First-principles data

According to DFT-PBE, orthorhombic ordered W0.5Mo0.5 [Cmmm] (uniaxially strained by +0.8% along [001]) (remark: without LO-TO splitting) has a maximum zone-center phonon frequency (no LO-TO splitting) of 237 cm⁻¹.

According to DFT-PBEsol, hexagonal ordered Ta0.5Nb0.5N [P-6] (+1.5% [11-20]/[1-100] shear strain) has a DOS near EF (about ±0.4 eV) of 0.128 states/eV per atom, a strain energy of 1.242 meV/atom and a shear stress of 2.361 GPa.

According to GFN1-xTB (tight binding), rhombohedral ordered Sn0.3Ge0.7 [R3m] (remark: without LO-TO splitting) has a maximum zone-center phonon frequency (no LO-TO splitting) of 244 cm⁻¹.

According to PBEsol+D3, cubic Rb2AgInF6 [Fm-3m] has a calculated band gap Eg of 1.52 eV.

According to HSE06@PBE, trigonal YAl5N6 [P3m1] ((11-20)-plane biaxial strain: +4.5%, cell clamped out of plane) has a calculated band gap Eg of 3.46 eV.

According to DFT-PBE, orthorhombic Ni3Ag3Sn2 [Pmm2] (uniaxially strained by +1.6% along [001]) has a DOS near EF (about ±0.2 eV) of 0.605 states/eV per atom, a strain energy of 0.376 meV/atom and an applied uniaxial stress (σ > 0 for tension) of 0.658 GPa.

According to DFT-PBEsol, tetragonal RbCuTiN2 [P-4m2] has a lattice parameter along the a axis of 3.568 Å, a cell parameter along the c axis of 6.431 Å, a density of 4.561 g cm⁻³, an average nearest-neighbour interatomic distance of 2.189 Å, a smallest first-neighbour distance of titanium of 2.011 Å and a maximum first-shell bond length around titanium of 2.011 Å.

According to DFT-PBEsol, monoclinic InAg7S4 [C2/m] has a density of 5.928 g cm⁻³, an average nearest-neighbour interatomic distance of 2.391 Å, a lattice parameter along the a axis of 8.913 Å, a cell length b of 6.282 Å, a cell parameter along the c axis of 10.74 Å and a cell angle beta (conventional cell) of 111.6 deg.

According to DFT (LDA), a nanosheet of Sb has an IP of 5.08 eV.

At the PBE0 level, wurtzite InP shows a calculated Eg^dir of 1.951 eV. When InP (P63mc) is measured, the band gap is 1.42 eV (nanostructure, 300 K, photoluminescence).

According to SevenNet-l3i5 (machine-learned potential), orthorhombic CoCu2Al3 [Fmm2] has a ΔHf of -0.18 eV atom⁻¹.

At the DFT-PBE level, AlB2-type VB2 [P6/mmm] shows a volume per atom of 7.9 Å3/atom. When it is measured, the volume is 7.82 Å³/atom (diffraction).

At the DFT (LDA) level, hexagonal BiTeCl [P6_3mc] (-1% equibiaxial strain in (0001)) shows a strain energy of 1.310 meV/atom and an average in-plane stress (tensile positive) of -0.563 GPa.

At the PBE+U level, hexagonal Gd3ZnAlS7 [P6_3] shows a volume per atom of 21.8 Å3/atom.

At the LDA (VWN) level, hexagonal ordered W0.5Mo0.5S2 [P-6m2] (-2.4% equibiaxial strain in (0001)) shows a calculated Eg^dir of 1.851 eV. Experiment gives unstrained W0.5Mo0.5S2 (alloy, P63/mmc) a smallest direct gap of 1.85 eV (photoluminescence).

At the DFT-PBEsol level, tetragonal MnFePt6 [P4/mmm] (-0.8% equibiaxial strain in (100)) shows a magnetization M of 1.09 Bohr magnetons per atom.